B₆P₅As (Cm, monoclinic) / PET-MAD-S 1.6+D3(BJ) (machine-learned potential) / E_f -0.45 eV/atom
PtTe (R3̄m, rhombohedral) / DFT-r2SCAN (remark: doubtful: it includes the strain energy of another functional's geometry) / E_f -0.39 eV/atom
Cs₄SnGeI₁₂ (R3̄m, rhombohedral) / DFT (LDA) (remark: doubtful: it includes the strain energy of another functional's geometry) / E_f -1.23 eV/atom
ZnSiO₃ (C2/m, monoclinic) / MACE-MPA-0 (machine-learned potential) / E_f -2.18 eV/atom [measured: ZnSiO3 (phase not stated): formation enthalpy -1260 kJ/mol, or -2.612 eV/atom (298 K)]
monoclinic GaAlO₃ (C2/m, monoclinic) / DFT-PBEsol / E_f -2.55 eV/atom
Ni₂MnFe (P4/mmm, tetragonal) / PET-OMat-S (machine-learned potential) / E_f -0.03 eV/atom
PbSi₂GeSn₂ (P3m1, trigonal) / PET-OMat-S (machine-learned potential) / E_f 0.21 eV/atom
SbSeI (Pnma, orthorhombic) / PBE+D3(BJ) / E_f -0.48 eV/atom [measured: formation enthalpy -77.31 kJ/mol (powder, 298 K, electromotive force)]
Ta₂NbW₅C₂N₆ (I4mm, tetragonal) / DFT (LDA) / E_f -0.60 eV/atom
HfTiS2Se2 (Cm), sheet, 1 layer / PBE+D3(BJ) / E_f -1.27 eV/atom
VWN₂ (Pmm2, orthorhombic) / SCAN (remark: doubtful: it includes the strain energy of another functional's geometry) / E_f -0.80 eV/atom
Pb4Te3S (Pm-3m) / DFT-PBE / E_f -0.39 eV/atom